{"formula": "Ta₂AlC MAX phase", "sg": "P6₃/mmc", "xc": "DFT-PBEsol", "cell length a [Å]": 3.071, "c [Å]": 13.86, "measured": "a = 3.075, c = 13.83 Å"}
{"formula": "trigonal Ce₂O₂S(112̄0) slab", "sg": "P3̄m1", "case": "film thickness 5.9 Å", "xc": "hybrid DFT (HSE06)", "magnetization M [μB per atom]": 0.4}
{"formula": "Li2PtO3", "sg": "C2/m", "case": "Pb substituting for Li (site 1 of 3), 1 in 12", "xc": "DFT-PBEsol", "ΔE_sub [eV]": 4.5}
{"formula": "hexagonal MgPt₂Ga(112̄0) slab", "sg": "P6₃/mmc", "case": "film thickness 10.6 Å", "xc": "HISS", "remark": "doubtful: it includes the strain energy of another functional's geometry", "surface energy [J/m^2]": 1.4}
{"formula": "triclinic LaNiCu₁₁", "sg": "P1̄", "case": "neutral vacant Cu site (VCu) (next to 8 Cu and 2 Ni), 26-atom host supercell, chemical potentials taken from the elemental phases", "xc": "r2SCAN+rVV10", "defect formation enthalpy ΔH_f [eV]": 1.3}
{"formula": "In3AsS2", "sg": "Immm", "case": "(001) surface, 11.9 Å film", "xc": "DFT (LDA)", "E_vac − E_F [eV]": 4.7}
{"formula": "tetragonal Ru₂CuO₆", "sg": "P4₂/mnm", "case": "neutral vacant Cu site (VCu), supercell of 36 atoms", "xc": "r2SCAN+D3(BJ)", "electronic density of states near the Fermi level (within about 0.4 eV) [states/eV per atom]": 0.539}
{"formula": "tetragonal V₇Ge", "sg": "I4/mmm", "xc": "OFR2", "electronic density of states near the Fermi level (within about 0.4 eV) [states/eV per atom]": 1.226}
{"formula": "cubic K₃CrH₆", "sg": "Fm3̄m", "xc": "r2SCAN+rVV10", "effective mass of electrons [m_e]": 0.72}
{"formula": "rhombohedral Rh₂ZnSn₄", "sg": "R3̄m", "case": "Ag dopant on a Zn site (AgZn), 1-in-4 replacement", "xc": "TM", "remark": "doubtful: it includes the strain energy of another functional's geometry", "ΔE_sub [eV]": 0.2}
{"formula": "hexagonal Co₆BSiGe", "sg": "P6̄", "xc": "PBEsol+DMFT", "computed band gap [eV]": 0.0}
{"formula": "rhombohedral CsLuTe₂(112̄0) slab", "sg": "R3̄m", "case": "film thickness 8.8 Å", "xc": "PET-OMAD-S (machine-learned potential)", "surface energy [J/m^2]": 0.3}